First-principles data

akimotoite (MgSiO3) [R-3] by r2SCAN meta-GGA → net spin moment 0.00 μ_B/atom
rhombohedral SnGeTeS [No. 160] by r2SCAN+rVV10 → E_f -0.22 eV/atom
trigonal Ca12N [No. 164] by GGA-PBEsol → theoretical density 1.77 g/cc, N(E_F) 1.13 per eV per atom
rhombohedral MnFeTi2O6 [No. 146], (10-14) slab by r2SCAN meta-GGA (remark: may be polar) → E_surf 1.48 J/m^2
monoclinic Sc2InS4 [No. 12], (201) slab by r2SCAN meta-GGA → E_surf 0.29 J/m^2
LiMg4ReC4 [Pmmn] by r2SCANh → computed smallest valence-to-conduction band separation at the same k-point 1.61 eV, theoretical density 4.22 g/cc
monoclinic GeSe [No. 12] by r2SCAN+rVV10 → cell volume per atom 27.5 Å^3/atom; vs measured: GeSe (Pnma): volume 22.91 Å³/atom (diffraction)
tetragonal Co5Si9P [No. 82], spin-orbit: if heavy by r2SCAN meta-GGA → lowest principal value of ρ_e-ph at room temperature from r2SCAN with any correction for spin-orbit interaction 10.26 uOhm cm, ratio of worst-direction to best-direction resistivity in r2SCAN, after any SOC correction 1.00, phonon-limited resistivity at 77 K from the Ziman formula (r2SCAN, including any spin-orbit correction) 0.88 uOhm cm, r2SCAN phonon-limited temperature coefficient of resistivity α at room temperature with any correction for spin-orbit coupling 0.419 % per K, r2SCAN Drude scattering time τ of electrons at room temperature, including any SOC correction 14.3 fs, ω_p (r2SCAN + SOC correction, if any) 5.78 eV